Simulation summary

* Li3Al2GaO6 (space group C2/m): PBE orientationally averaged effective hole mass (harmonic average) 1.401 mₑ, alloy formation enthalpy from the R-3m parent compounds LiAlO2 and LiGaO2 8.068 meV atom⁻¹
* HfZrTiN3 (space group P3m1), V substituting for Ti, under +3% of biaxial strain in the (0001) plane, 1 in 4: PBEsol lattice parameter along the a axis 3.230 angstrom, lattice constant c 7.415 angstrom, average distance from the dopant site to its 6 nearest neighbors 2.201 angstrom, relative change in mean atomic volume -0.626 %
* orthorhombic HfTa2NbC4 (space group Cmmm, #65), Zr substitutional on Ta (ZrTa), 12.5% Zr doping: BLYP average DOS within approximately ±0.4 eV of the Fermi level 0.312 states/eV per atom
* ScCd3, (0001) film, about 7 Å thick, with Hg for the outermost Cd: PBE work function 4.04 eV
* rhombohedral CdZnS2 (space group R3m, #160): r2SCAN calculated energy gap 1.81 eV
* FeB-type HfSi (space group Pnma), (100) surface, 6.8 Å film: r2SCAN average nearest-neighbour interatomic distance 2.528 angstrom, vertical distance between the film's topmost and bottommost nuclei 5.196 angstrom, shortest interatomic distance 2.417 angstrom
* orthorhombic Ge2Si (space group Pmn21, #31), neutral Ge vacancy (VGe) (next to 4 Si), supercell size: 24 atoms: r2SCAN calculated E_gap (HOMO-LUMO) 0.000 eV
* rhombohedral ZrSiC2(11-20) slab (space group R3m, #160), 6.6 Å thick: PBEsol surface energy 1.52 J/m2
* trigonal In2GaAlN4 (space group P3m1, #156): HSE06@PBE calculated lowest direct bandgap 1.546 eV
* Ru (space group Fm-3m), neutral Ru interstitial, 27-atom cell, from the pure elements: EAM (force field) formation enthalpy 4.29 eV
* rhombohedral Cr2S3 (space group R-3), As substituting for S, 1 in 18: r2SCAN lattice parameter along the a axis 5.974 angstrom, lattice constant c 16.71 angstrom, average distance from the dopant site to its 4 nearest neighbors 2.516 angstrom, relative change in mean atomic volume 0.285 %
* rhombohedral Ga2AlInO6 (space group R3, #146): PBEsol V/N 10.1 Å³/atom
* trigonal InGa2P2As (space group P3m1, #156): PBEsol ΔEf -0.28 eV per atom
* hexagonal NbAl(11-20) slab (space group P-6m2, #187), 10.3 Å thick: PBE average nearest-neighbour interatomic distance 2.773 angstrom, vertical distance between the film's topmost and bottommost nuclei 8.489 angstrom, shortest interatomic distance 2.702 angstrom
* trigonal WMoSTe3 (space group P3m1, #156), In substitutional on Mo (InMo), 1 in every 4 substituted: rev-vdW-DF2 (remark: doubtful: the moment doesn't fit the electron count, so bands are partly filled on this k-mesh) total magnetic moment per cell 0.779 Bohr magnetons, maximum site-projected spin moment 0.086 Bohr magnetons
* hexagonal CdS(10-10) slab (space group P63mc, #186), 7.3 Å thick: PBE surface energy 0.38 J/m2
* ZrGa2-type TiAl2: PBEsol lattice parameter along the a axis 3.900 angstrom, b 12.05 angstrom, lattice constant c 3.972 angstrom [experiment: a = 3.959, b = 12.094 Å (diffraction, on the paper's own axes)]
* 1T-HfS2, nanosheet, 5-layer slab: LDA conduction band minimum below the vacuum level 5.52 eV
* TiN (space group P63/mmc), neutral Ti vacancy, 36-atom cell: PBEsol average outward relaxation of the first-neighbor shell around the defect 0.078 angstrom, maximum host-atom displacement Δr_max 0.081 angstrom
* orthorhombic WHf2MoSe8 (space group Pmm2, #25): LDA (remark: doubtful: it includes the strain energy of another functional's geometry) ΔEf -0.81 eV per atom
* rhombohedral Ni3Cu3Al2(11-20) slab (space group R-3m, #166), 10.2 Å thick: PBE average nearest-neighbour interatomic distance 2.444 angstrom, vertical distance between the film's topmost and bottommost nuclei 8.216 angstrom, shortest interatomic distance 2.387 angstrom
* rhombohedral ScAlN2 (space group R-3m, #166): PBEsol static dielectric constant 31.3
* tetragonal InGa2AlAs4 (space group P-4m2, #115): HSEsol calculated widest gap in the density of states around EF 1.202 eV, calculated E_gap (HOMO-LUMO) 1.202 eV
* trigonal Mo2S3Te (space group P3m1, #156), neutral O interstitial (O_i), 24-atom supercell, elemental reference states: PBEsol (remark: doubtful: it includes the strain energy of another functional's geometry) formation enthalpy 1.38 eV